DFT results

r2SCAN run on SrCoSi2 (space group Cmcm) finished: V/N = 18 Å³ per atom
r2SCAN+U run on Na3Ni3AsO8 (space group P-1) finished: V/N = 11 Å³ per atom
r2SCAN run on CuAl (space group P6/mmm) finished: V/N = 15 Å³ per atom [expt.: CuAl (C2/m): volume = 14.03 Å³/atom (diffraction)]
r2SCAN+rVV10 run on K2U2PuS6 (space group C2/m) finished: V/N = 29 Å³ per atom
r2SCAN+rVV10 run on Na3Ce2PuTe6 (space group C2/m) finished: V/N = 33 Å³ per atom
r2SCAN run on Ti3Ge (space group Pmmn) finished: V/N = 16 Å³ per atom
r2SCAN+rVV10 run on C8H5F3OS (space group P2_1/c) finished: V/N = 11 Å³ per atom
r2SCAN+rVV10 run on Ba3Ge4P6 (space group P2_1/m) finished: V/N = 25 Å³ per atom
r2SCAN run on Pd2SnP (space group Pnma) finished: V/N = 18 Å³ per atom
r2SCAN run on Nb3Mn3Ge2Si (space group P-62m) finished: V/N = 15 Å³ per atom